Crystal & Symmetry & Case & Method & Result & expt. \\
\hline
Ni4 Pt1 & R$\bar{3}$m & - & PBE & cell parameter a 2.614 Å; lattice parameter c 30.84 Å; volumetric mass density 11.74 g/cm³; average nearest-neighbor distance 2.498 Å; minimum first-shell coordination distance d$_{min}$ of Pt 2.614 Å; distance from platinum to the furthest atom in its first coordination sphere 2.668 Å & - \\
TaNb2VO10 & Pm & - & SevenNet-0 (machine-learned potential) & cell volume per atom 13.8 Å³/atom & - \\
Ge1 O4 Zr1 & Cmmm & - & r2SCAN+D3(BJ) & incompressibility 234 GPa & Ge1 O4 Zr1 (I41/a): bulk modulus = 238 GPa (high-pressure angle-dispersive powder X-ray diffraction) \\
ordered W$_{0.5}$Mo$_{0.5}$Se$_{1.5}$Te$_{0.5}$ & P3m1 & +2% isotropic strain within the (0001) plane & HSE06 & calculated minimum vertical band gap 0.895 eV & - \\